Mo$_2$S$_2$SeTe in P3m1, trigonal by rev-vdW-DF2 -> volume per atom 20.2 Å³/atom
In$_2$GaAl$_2$P$_5$ in Cm, monoclinic, under biaxial strain of -2% in the (010) plane by GFN1-xTB (tight binding) -> volume per atom 22.7 Å³/atom
Pb3HfNb2O9 in Cmmm, +2.4% biaxial strain in the (001) plane by r2SCAN -> volume per atom 14.0 Å³/atom
Cr$_2$HF in P$\bar{4}$m2, tetragonal, at p = 3 GPa by PBEsol (remark: not the ground state; doubtful) -> volume per atom 9.9 Å³/atom
CoNiAl2 in P21, at 3 GPa by PBEsol -> volume per atom 11.7 Å³/atom
InGaAl2N4 in Pm by PET-OMat-S (machine-learned potential) -> volume per atom 12.1 Å³/atom
cubic perovskite CaTiO$_3$ by AM05 -> volume per atom 11.4 Å³/atom; vs expt.: CaTiO3 (Pnma): volume = 11.18 Å³/atom (diffraction)
SiO2 in P6222 by CHGNet 0.3.0 (machine-learned potential) -> volume per atom 14.1 Å³/atom; vs expt.: volume = 13.23 Å³/atom (diffraction)